First-principles data

Fe1 Ir1 Li4 O6 (C2, no. 5) / r²SCAN + spin-orbit coupling / Fe orbital moment for magnetization along [0.94 0 1] 0.023 μB / Ir orbital moment for magnetization along [0.94 0 1] 0.224 μB / μ_orb of Fe (spins ∥ b) 0.033 μB / μ_orb of Ir (spins ∥ b) 0.233 μB
Cl4 Hg1 K1 Tl1 (P2_1/m, no. 11) / r²SCAN+rVV10 / ⟨V_Bader⟩(K) 21.2 Å³ / ⟨V_Bader⟩(Tl) 30.8 Å³ / ⟨V_Bader⟩(Hg) 23.4 Å³ / ⟨V_Bader⟩(Cl) 33.1 Å³
Cr2 Er1 O8 Sm1 (F222, no. 22) / r²SCAN+U / V/N 13.3 Å3/atom
Cl18 Cs2 Nb6 Pb1 (R-3, no. 148) / r²SCAN+rVV10 / distance to the convex hull 0.0 meV atom⁻¹ / atomisation energy per atom 4.30 eV atom⁻¹ / crystal density 4.11 g cm⁻³ / formation energy with SOC -1.739 eV atom⁻¹
Ga1 Pt9 V2 (P4/mmm, no. 123) / r²SCAN + spin-orbit coupling / magnetocrystalline anisotropy K 2.27 MJ/m³ / E_MCA 1.3 meV per magnetic atom
Co1 Cr1 Cu1 O4 (P4_122, no. 91) / r²SCAN+U / closest Co–O contact distance 1.91 Å / closest Cu–O contact distance 1.94 Å / closest Cr–O contact distance 1.97 Å
Cu1 P4 (P2_1/c, no. 14) / r²SCAN / R at λ = 450 nm 42 % / R at λ = 550 nm 38 % / R at λ = 633 nm 34 % / R at λ = 650 nm 33 %
ZrCrAl5 (P4/mmm) / r²SCAN / ⟨V_Bader⟩(Zr) 16.1 Å³ / ⟨V_Bader⟩(Cr) 20.9 Å³ / ⟨V_Bader⟩(Al) 16.7 Å³
Ca3Zn8Al (R3m) / r²SCAN / per-atom electron population of the occupied Zn(3d) states 10 / occupied Zn 3d band center relative to the Fermi level -7.56 eV / per-atom electron population of the occupied Al(3p) states 3.2 / occupied Al 3p band center relative to the Fermi level -2.86 eV
O7 P2 Re1 (P-1, no. 2) / r²SCAN / heat of formation -2.08 eV atom⁻¹
Ga17 In2 (R-3m, no. 166) / r²SCAN / imaginary dielectric function ε_2 (interband only) at 3 eV 7.4 / imaginary dielectric function ε_2 (interband only) at 5 eV 1.7
ScNi (Pm-3m) / r²SCAN / reflectance dip wavelength 550 nm / minimum reflectance of the dip 31 %
ZrZn2Al5 (I4/mmm) / r²SCAN / R at λ = 450 nm 65 % / R at λ = 550 nm 61 % / R at λ = 633 nm 67 % / R at λ = 650 nm 69 %
Ba6 H1 O1 Rb2 Sb5 (I4/mcm, no. 140) / r²SCAN+rVV10 / slope of E_g versus pressure -29.8 meV/GPa / computed slope of E_g versus the natural logarithm of volume 0.82 eV / computed slope of the minimum direct gap vs. ln(V/V_0) 1.00 eV / K 27.4 GPa
In1 Rh4 Zr3 (Pmma, no. 51) / r²SCAN / imaginary dielectric function ε_2 (interband only) at 3 eV 19 / imaginary dielectric function ε_2 (interband only) at 5 eV 14
C4H10Cl2N10Zn (C2/c) / r²SCAN+rVV10 / V/N 10.6 Å3/atom [measured: volume 11.06 Å³/atom (120 K, diffraction)]
Ba2 In1 O6 Rh1 (Fm-3m, no. 225) / r²SCAN / 400–700 nm absorption cross section per volume of a sphere in water in the small-particle limit 8.8 μm²/μm³ / 700–1350 nm absorption cross section per volume of a sphere in water in the small-particle limit 4.2 μm²/μm³
Ir1 Mn1 Rh4 (Cmmm, no. 65) / r²SCAN / G-modulus 145 GPa / Young's modulus E 365 GPa / ν 0.26 / crystal density 13.3 g cm⁻³ / K 251 GPa / A_U 0.39
Al1 Ba1 Cu1 Ge2 (I-4m2, no. 119) / r²SCAN / ⟨V_Bader⟩(Ba) 25.0 Å³ / ⟨V_Bader⟩(Cu) 16.5 Å³ / ⟨V_Bader⟩(Al) 10.2 Å³ / ⟨V_Bader⟩(Ge) 26.8 Å³
RbCdInBi2 (I-4m2) / HSE06 / computed band gap in the presence of spin-orbit coupling 0.00 eV
Al1 Ca1 Pd1 Zn1 (R3m, no. 160) / r²SCAN / bare conduction-electron plasma energy E_p 5.99 eV / minimum Drude plasma frequency over polarization directions 3.46 eV / lowest plasmon energy 3.26 eV / width of the transparency window above the plasmon 0.00 eV / plasmonic FOM (−Re ε/Im ε) at 633 nm 1.4 / solar absorptance at zero transmittance 32 %
Ni2PuO6 (Pnnm) / r²SCAN+U / nickel site moment 1.42 μB / plutonium site moment 1.41 μB
Pt1 Rh2 Sc5 (I4/mcm, no. 140) / r²SCAN / d_NN(Rh–Rh) 2.65 Å / closest Sc–Rh contact distance 2.67 Å / closest Sc–Pt contact distance 2.91 Å
As1 C1 Y3 (Cmcm, no. 63) / r²SCAN / number of interstitial electrons per formula unit 0.12